Simulation summary

DFT (r2SCAN) predicts that orthorhombic Sc4Te3Se (space group Cmmm) (Imma ordering, 42% unlike pairs) has a density of 5.471 g/cm³, a mean distance to the nearest neighbour of 2.791 Å, a lattice constant a of 8.210 Å, a lattice constant b of 11.61 Å and a lattice constant c of 4.087 Å. PBEsol+DMFT predicts that orthorhombic Co3Ga (space group Cmcm) has a largest lasting moment of a d shell in the paramagnet of 0.931 μB, a largest instantaneous moment of a d shell of 1.642 μB and a mass enhancement of the quasiparticles of 2.232. DFT (r2SCAN) predicts that Pd3Al7 (space group Im-3m) (remark: doubtful) has a density of states within about 0.4 eV of the Fermi level of 0.236 states/eV per atom. PBEsol+SOC gives MgGeS2 (space group P4/mmm) (remark: doubtful: the gap is so narrow that the bands may be crossed or inverted) a calculated smallest direct gap of 0.098 eV. AM05 predicts that tetragonal La2Mn3ZnSi4 (space group P-4m2) (spin-unpolarized) has a density of states within about 0.2 eV of the Fermi level of 1.141 states/eV per atom. hybrid DFT (HSE06) predicts that monoclinic NaHgSe (space group C2/m) has a calculated smallest direct gap of 1.960 eV and a hole mass (harmonic mean over directions) of 0.463 m_e. MACE-MPA-0 (machine-learned potential) gives CdHgSn2S4 (space group I-42m) a volume of 30.1 Å³/atom. DFT (r2SCAN) gives monoclinic HfTi2S6 (space group C2/m) a volume of 20.9 Å³/atom. MACE-MPA-0 (machine-learned potential) gives tetragonal MnFeNi6 (space group P4/mmm) a formation energy of -0.11 eV/atom. DFT (PBEsol) gives cubic ZnFeIr2 (space group Fm-3m) a density of 15.83 g/cm³, a mean distance to the nearest neighbour of 2.583 Å, a lattice constant a of 5.964 Å and a mean distance from the Zn site to its 8 nearest neighbours of 2.583 Å. hybrid DFT (HSE06) predicts that tetragonal Sc5Co4In (space group P4/mmm) (remark: doubtful) has a magnetic moment of 0.19 μB/atom. SevenNet-0 (machine-learned potential) gives tetragonal Zr4AuIn3 (space group P4/mmm) an elastic constant C44 of 37.06 GPa, a Poisson's ratio (Hill average) of 0.406, a longitudinal speed of sound in a polycrystal of 3.910 km/s, a transverse speed of sound in a polycrystal of 1.554 km/s and an elastic Debye temperature of 187.0 K. DFT (r2SCAN) gives rhombohedral V7Cr6 (space group R-3m) (+4.5% (0001) biaxial strain) a strain normal to the (0001) plane of -4.679 %. rev-vdW-DF2 predicts that monoclinic PbSbF5 (space group Cc) has an electron effective mass of 1.33 m_e. DFT (PBEsol) predicts that monoclinic Cu2HgSiS3Se (space group Cm) has a lattice constant a of 7.780 Å, a lattice constant b of 7.759 Å, a lattice constant c of 6.455 Å, a density of 5.622 g/cm³, a mean distance to the nearest neighbour of 2.251 Å and a β of the conventional cell of 126.4 °. r²SCAN+rVV10 predicts that monoclinic Tl4SSe (space group C2/m) (-1.6% (010) biaxial strain) has a density of states within about 0.2 eV of the Fermi level of 0.067 states/eV per atom. v2-sregTM predicts that orthorhombic YInRu2O7 (space group Imma) (remark: not the ground state) has a density of states within about 0.4 eV of the Fermi level of 0.328 states/eV per atom, a spin polarisation near the Fermi level of -71.61 % and a largest spin moment on one atom of 1.542 μB. SOGGA predicts that orthorhombic Zr3Ni4Ge4 (space group Immm) has a density of states within about 0.4 eV of the Fermi level of 0.448 states/eV per atom. MACE-MPA-0 (machine-learned potential) predicts that Ti4Mg3 (space group I4/mmm) has a lowest optical phonon at the zone centre (negative if imaginary) of 64.71 cm⁻¹. HSE06+D3(BJ) predicts that trigonal Sn2Pt3S4Se6 (space group P3m1) (remark: doubtful: it includes the strain energy of another functional's geometry) has a formation energy of -0.47 eV/atom. rMS-RPBEl predicts that Fe4SnC2Se (space group P-6m2) has a calculated band gap of 0.00 eV. HSE12s predicts that monoclinic Sn4SSe3 (space group C2/m) (uniaxial strain ε = -2.4% along [001]) has a calculated band gap of 0.00 eV. As measured, unstrained Sn4SSe3 (alloy, Pnma) has a band gap of 0.99 eV (77 K). DFT (PBEsol) predicts that rhombohedral K2InBiI6 (space group R3) has an electron effective mass of 0.28 m_e. r²SCAN-L predicts that tetragonal Pu2Pt2Sn (space group P4/mbm) has a magnetic moment of 2.00 μB/atom.